Computed values

At the r2SCAN meta-GGA level, the (100) surface of Pb3Cd2Te5 [C2/m] (6.4 Å film) shows an electron affinity of 4.53 eV.
According to r2SCAN meta-GGA, the (101̄0) face of lonsdaleite (C) [P6₃/mmc, #194] (4.4 Å film, hydrogen-capped) has an electron affinity of 0.63 eV.
At the r2SCAN meta-GGA level, the (100) face of rutile GeO₂ [P4₂/mnm, #136] (8.9 Å film) shows an electron affinity of 6.41 eV.
According to DFT-LDA, a sheet of β-GaSe (3 layers) has an electron affinity of 4.20 eV. As measured, GaSe (phase not stated) has an electron affinity of 3.35 eV.
According to DFT-LDA, a sheet of BiSbTe₃ has an electron affinity of 4.55 eV.
At the DFT (PBEsol) level, a sheet of ordered In₀.₂₅Ga₀.₇₅S (remark: doubtful) shows an electron affinity of 4.13 eV.
At the HSE06@PBE level, the (112̄0) face of ordered Ca₀.₅Sr₀.₅F₂ [R3̄m, #166] (5.9 Å film) shows an electron affinity of 0.86 eV.
According to DFT (PBE), the (100) face of β-Ga₂O₃ [C2/m, #12] (6.1 Å film) has an electron affinity of 5.03 eV. In experiments on the (100) surface of Ga2O3 (C2/m), the electron affinity is 4 eV (single crystal, (100) face, photoemission spectroscopy).